First-principles data

- Al3GaIn3As7 (R3m): PBE+D3 computed smallest direct gap 0.150 eV
- Al2InP2As (P3m1): HSE06+D3(BJ) computed smallest direct gap 2.485 eV
- Bi3AsSe3 (R3m), on the lattice of Tl3AsSe3: PBE0@PBE computed smallest direct gap 2.026 eV
- rhombohedral CsGeCl3 (R3m), +1.5% uniaxial strain along [1-100]: DFT (LDA) computed smallest direct gap 2.001 eV
- GaAlIn2Te6 (P1): PBE0@PBE computed smallest direct gap 1.990 eV
- fluorite CdF2 (Fm-3m), +1.6% biaxial strain in the (111) plane: DFT-PBE computed smallest direct gap 3.328 eV; vs experiment: unstrained CdF2 (Fm-3m): smallest direct gap 8.7 eV
- Al2GaPAs2 (Imm2): HSE06@PBE computed smallest direct gap 2.308 eV
- SnTiCa2O6 (P4/mmm), in the unit cell of Pb2TiSnO6: DFT-r2SCAN computed smallest direct gap 2.710 eV
- thallium bismuth sulfide (TlBiS2) (R-3m): DFT-r2SCAN computed smallest direct gap 0.728 eV; vs experiment: band gap 0.4 eV
- Sn2Ge2SeTe3 (Cm), ε = +1.5% along [001], all other strain components zero: DFT-r2SCAN computed smallest direct gap 0.623 eV
- ordered Ge2.5Si0.5N4 (I-4), under biaxial strain of -3% in the (001) plane: HSE06@PBE computed smallest direct gap 3.769 eV
- Mg4Hg2Se5Te (P3m1): DFT-HSE06 computed smallest direct gap 0.583 eV